Computed values

[PET-MAD-S 1.6 (machine-learned potential)] Cu2Ag2Al3 intermetallic [P1, triclinic]: bulk modulus = 96 GPa
[PBEsol] Sc2Ga3AlN6 (scandium gallium aluminum nitride) [Cmmm, orthorhombic]: bulk modulus = 219 GPa
[MEAM (force field)] Ag5Cu intermetallic [Cm, monoclinic]: bulk modulus = 118 GPa
[r2SCAN] WMo4Al intermetallic [P-1, triclinic]: bulk modulus = 243 GPa
[EAM (force field)] Co2Pt2Ni3 intermetallic [R3m, rhombohedral]: bulk modulus = 184 GPa
[r2SCAN] tetragonal scheelite bismuth vanadate: bulk modulus = 141 GPa [measured: BiVO4 (C2/c): bulk modulus 150 GPa]
[PBEsol] MgCuP (magnesium copper phosphide) [P63/mmc, hexagonal]: bulk modulus = 91 GPa
[SOGGA] Hg6TeSSe4 [Cm, monoclinic]: bulk modulus = 52 GPa
[PET-OMat-S+D3(BJ) (machine-learned potential)] LiAg2Cl3 (lithium silver chloride) [I4/mmm, tetragonal]: bulk modulus = 44 GPa
[PBEsol] VMoGe4 [Cmme]: bulk modulus = 164 GPa
[PBEsol] Ba4MgCd3 intermetallic [Im-3m, cubic]: bulk modulus = 22 GPa
[r2SCAN] Fe4Si5Ge3 [C2, monoclinic]: bulk modulus = 140 GPa
[PET-OMAD-S (machine-learned potential)] Al6AsN5 [P31m]: bulk modulus = 164 GPa
[r2SCAN] HfTiZr8In2 intermetallic [C2/m, monoclinic]: bulk modulus = 98 GPa
[PBEsol] rock salt scandium nitride [Fm-3m, cubic]: bulk modulus = 214 GPa [measured: bulk modulus 221 GPa (powder, synchrotron XRD in a diamond anvil cell to 53.9 GPa)]
[MACE-MPA-0 (machine-learned potential)] Ca3Sc2HfAs6 (calcium scandium hafnium arsenide) [C2/m, monoclinic]: bulk modulus = 65 GPa